Simulation summary

When indium gallium phosphide (InGa5P6) (Pmm2) is calculated with PET-OMat-S (machine-learned potential), the compression modulus is 72 GPa.
When beta-tridymite SiO2 (P63/mmc) is calculated with rSCAN (remark: doubtful), the hole conductivity effective mass (directional harmonic mean) is 1.491 m0.
When hexagonal WC ([1-100] axis strained uniaxially by -1.2%) is calculated with MN15-L, the density of states within about 0.2 eV of the Fermi energy is 0.123 states/eV per atom.
We ran rev-vdW-DF2 on beta-TeO2 (Pbca) ([001] axis strained uniaxially by +1.6%) and found that its average electron effective mass is 0.52 m0.
When BiTlSeTe (P-6m2) is calculated with BEEF-vdW, the compression modulus is 29 GPa.
Experiment gives SrPb3 (P4/mmm) a volume of 30.84 Å³/atom (diffraction). When SrPb3 intermetallic (Pm-3m) is calculated with r2SCAN meta-GGA, the mean atomic volume is 31.4 A^3/atom.
We ran HSEsol on ordered Ga0.625Al0.375P0.125Sb0.875 (Pmm2) and found that its calculated band gap is 0.85 eV.
When neodymium palladium germanide (NdPd2Ge2) (I4/mmm) is calculated with r2SCAN meta-GGA, the magnetization M is 0.67 μ_B/atom.
When chromium hafnium carbide (Cr2Hf2C3) (R3m) is calculated with r2SCAN meta-GGA, the lattice parameter along the a axis is 3.171 Å, the unit-cell edge length c is 27.60 Å, the D_calc is 10.30 g/cc and the mean nearest-neighbour distance is 2.094 Å.
When LiFeBr2I2 (C2) (+1.5% biaxial strain in the (001) plane, other dimensions held) is calculated with HSEsol, the calculated band gap is 2.61 eV.
As measured, LaCuSe2 (P21/c) has a volume of 23.06 Å³/atom (diffraction). We ran r2SCAN meta-GGA on lanthanum copper selenide (LaCuSe2) (P63/mmc) and found that its mean atomic volume is 33.5 A^3/atom.
We ran r2SCAN meta-GGA on ordered Hf0.5Zr0.5Si2C3 (Cm) (ε_biax = +2% in the (001) plane) and found that its hole conductivity effective mass (directional harmonic mean) is 0.928 m0, its energy difference ΔE with respect to the unstrained lattice is 9.447 meV/atom and its direction-averaged in-plane stress σ_ip (positive for tension) is 6.439 GPa.
We ran DFT (PBEsol) on InAl5As3Sb3 (P3m1) and found that its stiffness matrix element C13 is 32.48 GPa, its stiffness matrix element C33 is 114.0 GPa, its stiffness matrix element C44 is 27.38 GPa, its ν (Hill average) is 0.276, its Vickers hardness (empirical model) is 4.680 GPa and its v_L (polycrystal) is 4.816 km s⁻¹.
We ran optB88-vdW on K2CAs2 (C2/m) and found that its enthalpy of formation is -0.08 eV/atom.
When ordered LiCd0.5Mg0.5 (F-43m) is calculated with DFT (PBEsol), the compression modulus is 32 GPa.
We ran r2SCAN meta-GGA on ordered HgSe0.6Te0.4 (Imm2) and found that its maximum first-shell bond length around mercury is 2.862 Å.
When tungsten chromium platinum carbide (WCr2PtC) (P4/mmm) ((001) in-plane biaxial strain of +1%, no out-of-plane cell relaxation) is calculated with HISS, the magnetization M is 0.08 μ_B/atom.
We ran DFT-LDA on RhCu3 intermetallic (I4/mmm) (+1.2% shear deformation between [100] and [001]) and found that its density of states within about 0.2 eV of the Fermi energy is 0.674 states/eV per atom and its average Fermi velocity is 2.227 10⁵ m/s.
We ran r2SCAN meta-GGA on CoAu2In2 (P3m1) and found that its stiffness matrix element C44 is 40.41 GPa and its largest on-site spin moment is 1.696 Bohr magnetons.
When lead tin sulfide (PbSn4S5) (R-3m) is calculated with DFT (PBEsol), the mean atomic volume is 24.1 A^3/atom.
We ran DFT (PBEsol) on double perovskite Ba2YSbO6 (Fm-3m) and found that its average electron effective mass is 0.41 m0.
When rubidium magnesium bismuth chloride (RbMgBiCl6) (P312) (4.5 GPa) is calculated with HSE06 hybrid DFT, the volume change is -18.23 %.
When Ni3Au3Ga2 intermetallic (Pmmm) is calculated with SOGGA11, the enthalpy of formation is -0.22 eV/atom.
When LiZrRhSn intermetallic (F-43m) is calculated with DFT (PBEsol), the stiffness matrix element C44 is 95.15 GPa, the ν (Hill average) is 0.276, the v_L (polycrystal) is 5.359 km s⁻¹, the S-wave velocity of the polycrystalline material is 2.983 km s⁻¹ and the elastic Debye temperature θ_D is 389.5 K.
We ran PBEsol+DMFT on CrIr3 intermetallic (Pm-3m) (uniaxial ε_[111] = +1.5%, ε_⊥ = 0) and found that its largest long-lived d-shell local moment in the paramagnetic state is 1.174 Bohr magnetons, its largest equal-time local magnetic moment of any d shell is 2.353 Bohr magnetons and its quasiparticle mass renormalisation is 1.875.
We ran r2SCAN+SOC on lanthanum tin oxide (La2SnO2) (I4/mmm) and found that its density of states within about 0.2 eV of the Fermi energy is 0.335 states/eV per atom.
We ran N12 on MgAg2SiTe4 (I-42m) and found that its enthalpy of formation is -0.18 eV/atom.
We ran DFT-LDA on strontium tin fluoride (Sr2SnF8) (C2/m) and found that its calculated minimum direct energy gap is 4.329 eV.
When NbZn2Tl intermetallic (P4/mmm) is calculated with PET-MAD-S 1.6 (machine-learned potential), the stiffness matrix element C44 is 72.95 GPa, the ν (Hill average) is 0.288, the v_L (polycrystal) is 4.214 km s⁻¹, the S-wave velocity of the polycrystalline material is 2.300 km s⁻¹ and the elastic Debye temperature θ_D is 295.8 K.
We ran MACE-MPA-0 (machine-learned potential) on calcium zinc oxide (Ca3ZnO) (Pm-3m) (ε_biax = +2% in the (110) plane) and found that its mean atomic volume is 23.5 A^3/atom.
We ran PET-OMat-S (machine-learned potential) on CrNi6Sn intermetallic (P4/mmm) ([001] axis strained uniaxially by -1%) and found that its mean atomic volume is 12.0 A^3/atom.
When rubidium fluoride (RbF5) (I41/amd) is calculated with DFT-LDA, the calculated band gap is 1.16 eV.